First-principles data

| Crystal | Space group | Case | experiment | Functional | Remark | top zone-centre optical mode [cm-1] |
|---|---|---|---|---|---|---|
| monoclinic C$_{3}$H$_{9}$ISn | P2$_{1}$/m | - | - | r2SCAN+D3(BJ) | without LO-TO splitting | 3158 |
| monoclinic C$_{30}$H$_{10}$F$_{6}$N$_{2}$O$_{4}$S$_{2}$ | P2$_{1}$/c | under an applied pressure of 4 GPa | - | MACE-MPA-0+D3(BJ) (machine-learned potential) | without LO-TO splitting | 3218 |
| orthorhombic chlorotrifluorosilane | Cmc2$_{1}$ | under an applied pressure of 4 GPa | - | HSE06+D3 | without LO-TO splitting | 995 |
| triclinic C$_{4}$H$_{4}$TlI$_{3}$N$_{2}$ | P-1 | - | - | rVV10 | without LO-TO splitting | 3106 |
| orthorhombic AsB$_{4}$BiSb$_{2}$ | Amm2 | - | - | MACE-MPA-0 (machine-learned potential) | without LO-TO splitting | 500 |
| wurtzite MgO | P63mc | - | MgO (rocksalt, Fm-3m): highest zone-centre phonon = 396.5 cm⁻¹ (single crystal, 295 K, infrared reflectance) | PBEsol | without LO-TO splitting | 526 |
| rhombohedral AgCa$_{2}$Pt$_{3}$ | R-3m | - | - | PBEsol | without LO-TO splitting | 240 |
| monoclinic BiPPt$_{16}$ | C2/m | - | - | PET-OMat-S (machine-learned potential) | without LO-TO splitting | 301 |
| tetragonal Co$_{4}$PbSc$_{5}$ | P4/mmm | - | - | LDA | without LO-TO splitting | 315 |
| PSb2Te4 | R-3m | - | - | LDA | without LO-TO splitting | 200 |
| cubic Ca$_{2}$SiZn | Fm-3m | - | - | PBEsol | without LO-TO splitting | 219 |
| C20H10N2 | P-1 | at 4 GPa | - | r2SCAN+D3(BJ) | without LO-TO splitting | 3268 |
| hexagonal NaNbO$_{2}$ | P-6m2 | - | - | PBEsol | without LO-TO splitting | 630 |
| hexagonal In$_{3}$PtSn$_{2}$Sr$_{3}$ | P-62m | - | - | PET-OMat-S (machine-learned potential) | without LO-TO splitting | 139 |
| monoclinic Au$_{5}$Li | P2/m | - | - | MACE-MPA-0 (machine-learned potential) | without LO-TO splitting | 277 |
| SnGe5N8 | F-43m | - | - | PBEsol | without LO-TO splitting | 880 |
| hexagonal MoP$_{2}$Ti | P6$_{3}$/mmc | - | - | PBEsol | without LO-TO splitting | 423 |
| trigonal BInN$_{2}$ | P3m1 | at the lattice parameters of GaBN$_{2}$ | - | PBEsol | without LO-TO splitting | 1395 |
| ZnHgSSe | P3m1 | - | - | r2SCAN | without LO-TO splitting | 297 |
| Y6N5F | C2/m | - | - | PET-MAD-S 1.6 (machine-learned potential) | without LO-TO splitting | 527 |
| rhombohedral Al$_{4}$CuMnSe$_{8}$ | R3m | - | - | PET-OMat-S (machine-learned potential) | without LO-TO splitting | 367 |
| hexagonal Ni$_{3}$Si$_{2}$Y | P6/mmm | - | - | PET-OMat-S (machine-learned potential) | without LO-TO splitting | 394 |
| tetragonal CoFeIn | I4mm | - | - | PBEsol | without LO-TO splitting | 259 |
| rhombohedral HfS$_{7}$SeSn$_{3}$ | R3m | - | - | MACE-MPA-0 (machine-learned potential) | without LO-TO splitting | 319 |